Calculated properties

Formula; Symmetry; Case; Method; Calculated energy band gap [eV]; experiment
langasite-type SnGa5La3O14; -; -2% (0001) biaxial strain; HSE06; 5.3; unstrained SnGa5La3O14 (P321): band gap = 4.6 eV (UV-vis absorption edge)
monoclinic V2FeTeO5; Cm; -; HISS; 0.0; -
Co3Ni2; P4/mmm; -; HSE03; 0.0; -
orthorhombic CoHfSi; Pnma; +2.4% (001) biaxial strain; LDA; 0.0; -
C4Cl3CoO4Ge; R3; on the lattice of C4Cl3CoO4Si; DD-r²SCANH; 6.6; -
monoclinic Ni3Ag5; P2/m; -; HSE03; 0.0; -
monoclinic SnCuYS3; P21/m; +3% (001) biaxial strain; HSE06; 2.1; -
triclinic C6H5ClN2; P-1; pressurized to 6 GPa; r²SCAN+D3(BJ)-ATM; 2.4; -
Sr2BiI; P4/mmm; P2/m order with 67% unlike pairs; HISS; 0.3; -
Sc3In3TiSe8; R-3m; -; optB88-vdW; 0.0; -
CdZn2O3; P3m1; +1.5% biaxial strain in the (10-10) plane; PBEsol; 0.0; -
tetragonal CuWBa2O6; I4/mmm; -; HSE06; 3.0; -
rhombohedral ordered NaMg0.5Hg0.5F3; R3; R3-ordered, unlike-pair fraction 77%; HSE06; 4.8; -
trigonal AlIn3NAs3; P3m1; +2.4% (0001) biaxial strain; r²SCANh; 0.2; -
Ga5AlP4Sb2; P3m1; -; r2SCAN; 0.0; -
orthorhombic CoAu5; Cmmm; -; PBEsol+DMFT; 0.0; -
orthorhombic RbCs3OI2; Immm; +2% (001) biaxial strain; PBE0; 2.7; -
CsRb3Cu2Sn2; Pm; -0.5% biaxial strain in the (010) plane; r2SCAN; 0.0; -
orthorhombic MnNF; Pmn21; -; HSE06; 1.3; -
BaPbTi2O6; Amm2; -; HSE06; 3.6; -
orthorhombic ordered Mg0.5Cd0.5Se; Amm2; -; PBEsol; 1.4; -
Au2SnSb; P4/mmm; -1.6% uniaxial strain along [110]; revTPSS; 0.0; -
orthorhombic InCo2Sr2; Immm; NM calculation; HSE06; 0.0; -
NiWSe4; P2/c; +1.5% uniaxial strain along [100], other dimensions held; HISS; 0.0; -